Calculated properties

HSE06 gives Au3 Cr1 (space group No. 221) (120° spin spiral) an average DOS within approximately ±0.4 eV of the Fermi level of 0.264 states/eV per atom, a maximum atom-resolved spin moment of 3.999 μ_B and a total energy with respect to the solution started from parallel spins of 62.40 meV per Cr atom.
r2SCAN predicts that Cr1 Mn3 Nb2 Ru6 (space group No. 12) has an average DOS within approximately ±0.4 eV of the Fermi level of 0.661 states/eV per atom, a spin polarization around the Fermi energy of 68.65 % and a maximum atom-resolved spin moment of 3.715 μ_B.
PBEsol predicts that Pt2Si3 (space group P-4c2) has an average DOS within approximately ±0.4 eV of the Fermi level of 0.410 states/eV per atom.
BEEF-vdW predicts that Pb4Fe3O8Cl (space group P4/mmm) (at 3 GPa) has an average DOS within approximately ±0.4 eV of the Fermi level of 0.407 states/eV per atom, a spin polarization around the Fermi energy of -64.96 % and a maximum atom-resolved spin moment of 3.634 μ_B. Experiment gives Pb4Fe3O8Cl (P4/mmm) an ordered moment of 3.94 μB (for Fe, at 10 K, by neutron diffraction, on a powder).
r2SCAN predicts that Ga3 Mo1 Zr4 (space group No. 140) (pressurized to 8 GPa) has an average DOS within approximately ±0.4 eV of the Fermi level of 0.826 states/eV per atom.
WC predicts that In7 Pd3 (space group No. 229) (remark: doubtful) has an average DOS within approximately ±0.4 eV of the Fermi level of 0.292 states/eV per atom.
HSE06+D3(BJ) predicts that Nb3 Te8 V1 (space group No. 187) has an average DOS within approximately ±0.4 eV of the Fermi level of 0.349 states/eV per atom, a spin polarization around the Fermi energy of -10.94 % and a maximum atom-resolved spin moment of 1.712 μ_B.
r2SCAN gives B2 Mn1 (space group No. 191) (+2.4% [0001] uniaxial strain, lateral dimensions fixed) an average DOS within approximately ±0.4 eV of the Fermi level of 0.151 states/eV per atom, a maximum atom-resolved spin moment of 3.098 μ_B, a mL (most magnetic element) of 0.004 μ_B, a strain energy per atom of 4.130 meV atom⁻¹ and a uniaxial stress (+ tensile, − compressive) of 6.710 GPa. Measurements on unstrained B2 Mn1 (P6/mmm) find an ordered moment of 2.6 μB (powder, for Mn, neutron diffraction).
r²SCAN+rVV10 gives GeAs2Te4 (space group R3m) (R3m order with 30% unlike pairs) an average DOS within approximately ±0.4 eV of the Fermi level of 0.151 states/eV per atom and an energy relative to the R-3m ordering with 40% unlike pairs of -3.659 meV atom⁻¹.
PBEsol predicts that Al2 C1 N1 Ta4 (space group No. 149) has an average DOS within approximately ±0.4 eV of the Fermi level of 0.377 states/eV per atom and a total-energy difference E − E(ordered P-3m1) of 1.714 meV atom⁻¹.
PBEsol predicts that Co1 Fe3 Ni8 (space group No. 65) has an average DOS within approximately ±0.4 eV of the Fermi level of 0.834 states/eV per atom, a spin polarization around the Fermi energy of -57.62 % and a maximum atom-resolved spin moment of 2.794 μ_B.
MGGAC predicts that Ge1 Ni3 Pd3 Si5 (space group No. 99) (under uniaxial strain of -2.4% in the [110] direction) has an average DOS within approximately ±0.4 eV of the Fermi level of 0.280 states/eV per atom.
r2SCAN predicts that Ni2 Si2 Ti1 W1 (space group No. 11) (pressurized to 7.5 GPa) has an average DOS within approximately ±0.4 eV of the Fermi level of 0.574 states/eV per atom.
r2SCAN predicts that Cr1 F6 Fr1 (space group No. 166) (spin-unpolarized) (remark: doubtful: the average over energy may be far from the value at the Fermi level itself, and can even change the other way) has an average DOS within approximately ±0.4 eV of the Fermi level of 1.032 states/eV per atom.
PBEsol gives Au5 Mg3 Pd1 Zn3 (space group No. 44) an average DOS within approximately ±0.4 eV of the Fermi level of 0.259 states/eV per atom.
r²SCAN+SOC predicts that Rh1 Ta1 (space group No. 51) has an average DOS within approximately ±0.4 eV of the Fermi level of 0.781 states/eV per atom.
r²SCAN+rVV10 predicts that Ag1 As1 Bi2 Si2 (space group No. 9) has an average DOS within approximately ±0.4 eV of the Fermi level of 0.220 states/eV per atom.
rev-vdW-DF2 predicts that Mo3 S7 Ta1 Te1 (space group No. 156) has an average DOS within approximately ±0.4 eV of the Fermi level of 0.253 states/eV per atom.
PBEsol predicts that YRu12B6 (space group R-3m) has an average DOS within approximately ±0.4 eV of the Fermi level of 0.711 states/eV per atom.
mBEEF gives La9 Ru2 Sn3 (space group No. 164) an average DOS within approximately ±0.4 eV of the Fermi level of 0.798 states/eV per atom.
vdW-DF-C09 gives V2SSe3 (space group Pmm2) an average DOS within approximately ±0.4 eV of the Fermi level of 0.479 states/eV per atom, a spin polarization around the Fermi energy of -23.02 % and a maximum atom-resolved spin moment of 0.963 μ_B.
PBEsol predicts that Co1 O1 Te1 (space group No. 129) has an average DOS within approximately ±0.4 eV of the Fermi level of 0.700 states/eV per atom and a maximum phonon frequency at Γ (simulation cell) of 619.0 cm^-1.
r²SCAN+SOC gives Ga1 N2 Ti3 (space group No. 194) (pressurized to 5 GPa) an average DOS within approximately ±0.4 eV of the Fermi level of 0.457 states/eV per atom.
r2SCAN predicts that NbNi5Mo6 (space group Immm) has an average DOS within approximately ±0.4 eV of the Fermi level of 1.137 states/eV per atom.